| formula | symmetry | experiment | theory | average volume per atom [Å³ per atom] |
|---|---|---|---|---|
| Co₄PdPt₅Ni₂ | P1 | - | PBEsol | 13.0 |
| Sr₂CuO₂Br | R3̄m | volume 22.21 Å³/atom (diffraction) | HSE06 | 22.4 |
| HfZr₇C₄N | R3m | - | PET-MAD-S 1.6 (machine-learned potential) | 15.9 |
| Sc₂HfGa | P4/mmm | - | PBEsol | 20.3 |
| Ba₂SH₂ | P3̄m1 | - | HSE06 | 25.7 |
| SrTlO₂Br | P2₁/m | - | PBEsol | 24.4 |
| magnesium cyanamide | F222 | - | PBEsol | 14.0 |
| Ta₃Nb₂W₅ | P2/m | - | MACE-MPA-0 (machine-learned potential) | 17.0 |
| Ag5F6 | C2/m | - | PBEsol | 14.7 |
| Ti₆NO₂ | P3̄1m | - | r2SCAN+D3(BJ) | 11.9 |
| Pb₂TiSnO₆ | Pmm2 | - | SevenNet-0 (machine-learned potential) | 13.8 |
| zinc tantalate | P4₂/mnm | ZnTa2O6 (Pbcn): volume 11.32 Å³/atom (diffraction) | r²SCAN | 11.5 |
| NbIr5Ga4 | P4/mmm | - | r²SCAN | 14.2 |
| TaSiC₂ | Cm | - | r²SCAN | 11.7 |
| Ag2La4HgSn | Pmmm | - | PBEsol | 27.6 |
| SrCaRuH₆ | F4̄3m | - | SevenNet-0 (machine-learned potential) | 11.5 |